DFT results

At the DFT-r2SCAN level, Fe2BaSb2 (space group I4/mmm, #139) (remark: not the ground state; doubtful: it relaxed to a cell whose proportions differ from the given one's by over 8%) shows an atomic volume of 25.1 Å^3/atom. According to DFT-r2SCAN, TaMoCo6 (space group P4/mmm) has an atomic volume of 11.4 Å^3/atom. At the OFR2 level, Al4YSr (space group I-4m2, #119) shows an atomic volume of 24.4 Å^3/atom. According to DFT-r2SCAN, Ag2SiTeO6 (space group R3) has an atomic volume of 12.3 Å^3/atom. At the DFT-HSE06 level, RhRuMnHf (space group F-43m, #216) shows an atomic volume of 15.6 Å^3/atom. At the MACE-MPA-0 (machine-learned potential) level, AlPtMoW (space group F-43m, #216) shows an atomic volume of 14.9 Å^3/atom. According to r²SCAN+rVV10, ordered Ba0.25Ca0.75O (space group Cmmm, #65) has an atomic volume of 15.5 Å^3/atom. According to PET-OMAD-S (machine-learned potential), Ag2GeS3 (space group Cc, #9) (-0.5% biaxial strain in the (010) plane) has an atomic volume of 21.4 Å^3/atom. As measured, unstrained Ag2GeS3 (Cmc21) has a volume of 22.06 Å³/atom (diffraction). At the r²SCAN+D3(BJ) level, HfZrSe3Te (space group P3m1) shows an atomic volume of 26.7 Å^3/atom. At the OFR2 level, AgHg2AlTe4 (space group I-42m) (at 3 GPa) shows an atomic volume of 30.5 Å^3/atom. According to DFT-PBEsol, Zr2ZnAl (space group P4/mmm) has an atomic volume of 18.2 Å^3/atom. According to r²SCAN+rVV10, Sr4ZnCdBi4 (space group Cm) (+1.2% biaxial strain in the (001) plane) has an atomic volume of 34.3 Å^3/atom. At the DFT-PBEsol level, VS (space group Pnma) (+0.5% biaxial strain in the (001) plane) shows an atomic volume of 13.1 Å^3/atom. In the lab, unstrained VS (Pnma) shows a volume of 14.11 Å³/atom (diffraction). According to SG4, SnHg2SiAs4 (space group I-4, #82) (-1% biaxial strain in the (001) plane) has an atomic volume of 25.7 Å^3/atom. According to DFT-PBEsol, TiTa3Nb2C3 (space group P3m1) has an atomic volume of 13.5 Å^3/atom. At the DFT-PBEsol level, Ga4Mn (space group Im-3m, #229) (-1% biaxial strain in the (001) plane) shows an atomic volume of 16.6 Å^3/atom.